Calculated properties

With HISS, we obtain for LaY₃Po₄ (space group Pm-3m) a volume per atom of 32.7 A^3/atom.
With PET-MAD-S 1.6 (machine-learned potential), we obtain for In3GaAl3N7 (space group Cm) a volume per atom of 12.6 A^3/atom.
Calculations on Sc₃Pt₂In (space group P4/mmm) with PET-OMat-S (machine-learned potential) yield a volume per atom of 19.7 A^3/atom.
Calculations on Ta₃Pt₄ (space group I4/mmm) with PBEsol yield a volume per atom of 16.2 A^3/atom.
With r2SCAN, we obtain for SrCaY4O8 (space group Amm2) a volume per atom of 14.5 A^3/atom.
Calculations on Y₄PtCu₃ (space group Pmm2) with MACE-MPA-0 (machine-learned potential) yield a volume per atom of 22.1 A^3/atom.
When ZrHg (P4/mmm) is measured, the volume is 20.65 Å³/atom (diffraction). With mBEEF, we obtain for ZrHg (space group P4/mmm) a volume per atom of 20.9 A^3/atom.
Calculations on Zn₅Cd₃Hg₂Se₂Te₈ (space group Pm) with Stillinger-Weber (force field) yield a volume per atom of 29.7 A^3/atom.
With r²SCAN+D3(BJ), we obtain for TaAu (space group P4/mmm) a volume per atom of 17.1 A^3/atom.
With PBEsol, we obtain for La₆Co₂Ni (space group P-31m) a volume per atom of 29.3 A^3/atom.
With r2SCAN, we obtain for Rh₂CuAl₃ (space group P4/mmm) a volume per atom of 13.1 A^3/atom.
Calculations on RuCo₂Pt₂Al₅ (space group Amm2) with r2SCAN yield a volume per atom of 12.9 A^3/atom.
With r2SCAN, we obtain for Hf3Al2 (space group P42/mnm) a volume per atom of 19.6 A^3/atom.
Experiment gives Si (Fd-3m) a volume of 20.02 Å³/atom (300 K, diffraction). With PET-OMAD-S (machine-learned potential), we obtain for Si (space group P2₁/m) a volume per atom of 20.6 A^3/atom.
Calculations on PtRu3Al4 (space group P4/mmm) with PBEsol yield a volume per atom of 13.4 A^3/atom.
With PBEsol, we obtain for Cd₃Zn₂S₂Te₃ (space group R3m) a volume per atom of 27.8 A^3/atom.
Calculations on Ti8ZnSb2 (space group C2/m) with PBEsol yield a volume per atom of 17.1 A^3/atom.
Calculations on CaHfIrGa (space group F-43m) with PET-OMat-S+D3(BJ) (machine-learned potential) yield a volume per atom of 17.4 A^3/atom.
Calculations on CuInGa₃ (space group P2₁/m) with r²SCAN+SOC yield a volume per atom of 17.8 A^3/atom.
Experiment gives Pt2Ga3 (P-3m1) a volume of 15.95 Å³/atom (diffraction). Calculations on Pt2Ga3 (space group C2/m) with PBEsol yield a volume per atom of 16.3 A^3/atom.
With MS1, we obtain for CdCuSi2P4 (space group I-4) a volume per atom of 19.5 A^3/atom.
Calculations on SrAs (space group P-6m2) with r2SCAN yield a volume per atom of 31.1 A^3/atom.
When Ge (Fd-3m) is measured, the volume is 22.63 Å³/atom (298 K, diffraction). Calculations on Ge (space group R-3m) with r2SCAN yield a volume per atom of 19.2 A^3/atom.
With HSE06, we obtain for MgCdHg₂Te₄ (space group R3m) a volume per atom of 35.0 A^3/atom.